Computed values

1. magnesium-doped GaP with a dopant concentration of 10^18.1 cm⁻³, annealed at 500 °C after growth at 1000 °C, an anion share of 0.8 and a hydrogen partial pressure of 10^−2 bar: r²SCAN (remark: in holes, at the solubility limit) log10 of the doping limit per cm³ 19.35
2. CsLi2(OH)3 [P21/m]: DFT (r2SCAN) electronic permittivity by r2SCAN 2.55
3. Ca₆GaSbO₂ [Fm-3m]: DFT (r2SCAN) formation energy -1.75 eV per atom
4. crystal of GaSb grown at anion share 0.79 and a temperature of 700 °C, with beryllium doping of 10^20.7 per cm³: HSE (33% exact exchange) with Kumagai-Oba correction acceptor level 0.0107 eV
5. Heusler Ni₂MnSn(210) surface [Fm-3m]: learned potential, on a structure that it relaxed and DFT didn't adsorption energy of H by a learned potential, which relaxed the structure -0.67 eV
6. silicon-doped BP with a dopant concentration of 10^18.54 cm⁻³, annealed at 700 °C after growth at 1100 °C, an anion share of 1 and a hydrogen partial pressure of 10^−1 bar: r²SCAN (remark: in holes, at the solubility limit) log10 of the doping limit per cm³ 0.1630
7. crystal of SnSe grown at anion share 1 and a temperature of 200 °C, with sodium doping of 10^18.1 per cm³: r²SCAN log10 of the holes per cm³ 18.84, supersaturation -0.220 eV
8. Pd(100)|NiO|NiO|NiO at −1.2% strain: r²SCAN work function 3.95 eV, ordering energy 122 meV, film's stress -23.6 N/m, work of separation 1.51 J/m²
9. Sm3Sc3IrPd2 [P-62m]: DFT (r2SCAN) density 7.91 g/cm³, energy above competing phases 38 meV/atom, states at Fermi level 1.04 per eV per atom
10. KPdPtGe₂ [I4mm]: r²SCAN+rVV10 volume 20.3 Å³ per atom
11. SrBrCl [Pnma]: r²SCAN+rVV10 volume 27.1 Å³ per atom
12. Eu2Ir2Br [P-6m2]: DFT (r2SCAN) volume 26.7 Å³ per atom
13. TaCrSi [Pnma]: DFT (r2SCAN) volume 14.4 Å³ per atom
14. (111) diamond face strained by −2% with hydrogen on two thirds of its sites and OH on the rest: DFT-PBEsol grafting energy 0.311 eV per site
15. LiI·H2O [Imma]: DFT (r2SCAN) volume 15.6 Å³ per atom
16. RaBaO₂ [Fd-3m]: DFT (r2SCAN) binding energy of a hydrogen-like donor 2.74 meV, orbital radius of a hydrogen-like donor 40.4 Å, static permittivity that screens a point charge 67.6
17. CeOSe [P4/nmm]: DFT (r2SCAN) formation energy -2.87 eV per atom
18. Pd8AuBi [P4/m]: r²SCAN+rVV10 density 13.25 g/cm³, energy above competing phases 4 meV/atom, cohesive energy 4.34 eV/atom, states at Fermi level 0.66 per eV per atom
19. HfSi₃ [Cmcm]: DFT (r2SCAN) mean surface energy of the equilibrium shape 1.30 J/m², share of the equilibrium shape on its main form of face 48 %, flatness of the equilibrium shape 1.1, elongation of the equilibrium shape 1.1, sphericity of the equilibrium shape 0.94, formation energy of a 5 nm particle -0.144 eV per atom
20. LiCrVO4 [Imma]: r²SCAN+U (remark: the magnetic order is undecided) largest atomic moment 2.41 μB, magnetisation 0.00 T, lead of parallel spins over the best other order -16 meV per magnetic atom
21. ScCoSn(101) surface [Pnma]: RPBE adsorption energy of H by RPBE -0.80 eV, adsorption energy of O by RPBE -1.92 eV, adsorption energy of H less that of O by RPBE 1.12 eV
22. HP-Bi₂O₃ [P31c]: hybrid DFT (HSE06) calculated band gap 2.63 eV [measured: Bi2O3 (phase not stated): band gap = 2.8 eV (300 K, direct)]
23. ScAlO₃ [P6₃cm]: DFT (r2SCAN) volume 10.2 Å³ per atom [measured: ScAlO3 (Pnma): volume = 9.30 Å³/atom (diffraction)]
24. K3W2Co4As6 [I4/mmm]: DFT (r2SCAN) formation energy -0.33 eV per atom